BLYP gives a thin film exposing the (010) face of Ti₅TaCo₆ (~12 Å thick ({110} of the parent cubic lattice)) a computed band gap of 0.00 eV.
HSE12 predicts that ordered Mg₀.₈Zn₀.₂Y (P4/mmm) has a computed band gap of 0.00 eV.
PBEsol gives a (101̄0)-oriented surface of YNi₂Ga (P6₃/mmc) (10.6 Å thick film) a computed band gap of 0.00 eV.
LDA gives RbNaCdTeSe (Ama2) a computed band gap of 1.25 eV.
HSE06 gives a (110)-oriented surface of MgY₂Se₃ (I4/mmm) (11.2 Å thick film) a computed band gap of 0.00 eV.
HSE06 gives a two-dimensional (2D) nanosheet of SnGeSe₃ (P3̄1m) (1-layer) a computed band gap of 0.00 eV.
r2SCAN predicts that Ca₃Mg₄ (P6₃/m) has a computed band gap of 0.00 eV.
HSE06 gives the (001) surface of LaVO4 (I41/a) (14.8 Å film) a computed band gap of 4.62 eV. Experiment gives LaVO4 (P21/c) an optical gap of 3.4 eV (roughly, from a Tauc plot that assumes an indirect gap, at room temperature, by diffuse reflectance, on a polycrystal).
HSE06 predicts that Pt₄Au (C2/m) has a computed band gap of 0.00 eV.
PBEsol predicts that V3Cr2W3 (Fmmm) has a computed band gap of 0.00 eV.
PBEsol predicts that TiPtAg (P2/m) has a computed band gap of 0.00 eV.
LAK predicts that PtCoNi2Ge4 (Pm) has a computed band gap of 0.00 eV.
HSE06 predicts that the (100) surface of LiNbWO6 (P-421m) (7.0 Å film) has a computed band gap of 4.26 eV.
HSE06 gives TaNb₅Ga₂N₂ (Amm2) a computed band gap of 0.00 eV.
HSE03 predicts that ordered Fe₂Se₀.₅S₂.₅ (C2) (remark: doubtful) has a computed band gap of 0.32 eV.
HSE06 gives a (112̄0)-oriented surface of Ti₄AuGaC₂ (P6̄m2) (4.6 Å thick film) a computed band gap of 0.00 eV.
HSE06 predicts that a (010)-oriented surface of Hf₃Ti₂In (Cmmm) (19.8 Å thick film) has a computed band gap of 0.00 eV.
rVV10 predicts that a two-dimensional (2D) nanosheet of MgSnGe₂O₆ (R3) (1-layer) has a computed band gap of 3.21 eV.
HSE06 predicts that the (11-20) surface of La2PTe (R3m) (4.2 Å film) has a computed band gap of 0.00 eV.
r2SCAN predicts that a (010)-oriented surface of AuTe₂Cl (Cm) (6.0 Å thick film) has a computed band gap of 0.00 eV.
r2SCAN+D3(BJ)-ATM predicts that a (110)-oriented surface of Ca₂Ge₃O₈ (C2/m) (15.4 Å thick film) has a computed band gap of 3.77 eV.
PBEsol predicts that a thin film exposing the (100) face of Sr₂Pd₂Bi₃ (approximately 11 Å thick, indexed in the ordered unit cell, with Sb on the outermost Bi sites) has a computed band gap of 0.00 eV.
HSE06 gives a (001)-oriented surface of La₃Ag₃In (P1̄) (14.6 Å thick film) a computed band gap of 0.00 eV.
HSE12s gives a (112̄0)-oriented surface of CaYPd₄Al₂ (P6̄m2) (4.3 Å thick film) a computed band gap of 0.00 eV.
HISS gives a (110) film of Ti2MoMn3 (about 8 Å thick, with Co for the outermost Mn) a computed band gap of 0.00 eV.
HISS predicts that a (100)-oriented surface of HfTi₂Ga₂ (P4/mbm) (3.6 Å thick film) has a computed band gap of 0.00 eV.
HSE06 predicts that copper germanium sulfide (Cu₂GeS₃) (Cm) (remark: doubtful) has a computed band gap of 0.69 eV. Experimentally, Cu2GeS3 (Cc) has a band gap of 1.59 eV (exciton photoluminescence).
HSE12s gives a (112̄0)-oriented surface of ordered Cd₀.₅Hg₀.₅S (P3m1) (10.4 Å thick film) a computed band gap of 2.14 eV.
B3PW91 predicts that Mg4Ac4Ge4I3Br (Pm) has a computed band gap of 1.80 eV.
PBEsol+SOC predicts that the (100) surface of Ta4Co5 (I4/mmm) (4.0 Å film) has a computed band gap of 0.00 eV.
r2SCAN gives a (100)-oriented surface of Hf₂TaSi₂ (P4/mbm) (13.6 Å thick film) a computed band gap of 0.00 eV.
HISS predicts that a (100)-oriented surface of Rb₂AgAuH₆ (I4/mmm) (11.7 Å thick film) has a computed band gap of 3.72 eV.